DFT results

[PBEsol] hexagonal TaMoNi6 (P-6m2, no. 187), 2.5 GPa: V/N = 12 Å3/atom
[PBE] monoclinic YGa3Al2N6 (Cm, no. 8): V/N = 12 Å3/atom
[PBE] trigonal NbMoCN (P3m1, no. 156): V/N = 11 Å3/atom
[PBEsol] orthorhombic TiMoRuCo (Pmmm, no. 47): V/N = 13 Å3/atom
[r2SCAN+SOC] tetragonal tin dioxide (P4_2/nmc, no. 137): V/N = 11 Å3/atom [measured: SnO2 (P42/mnm): volume 11.91 Å³/atom (diffraction)]
[PBE] trigonal zirconium silicate (P312, no. 149): V/N = 24 Å3/atom [measured: ZrSiO4 (I41/amd): volume 10.91 Å³/atom (diffraction)]
[LDA] cubic VCl (Fm-3m, no. 225) (remark: not the ground state; doubtful): V/N = 15 Å3/atom
[LDA] rhombohedral thallium hexafluoroarsenate (R-3, no. 148): V/N = 13 Å3/atom
[PBE+U] triclinic Na2CoRe2O8 (P-1, no. 2): V/N = 13 Å3/atom
[PET-OMat-S (machine-learned potential)] monoclinic HfWO4 (P2_1, no. 4): V/N = 12 Å3/atom
[GFN1-xTB (tight binding)] trigonal Sn7Si5 (P3m1, no. 156), uniaxial strain ∥ [11-20]: -2.4%: V/N = 28 Å3/atom
[PET-OMAD-S (machine-learned potential)] orthorhombic Zn5S3SeTe (Imm2, no. 44), ε_biax = -1.5% in the (001) plane: V/N = 21 Å3/atom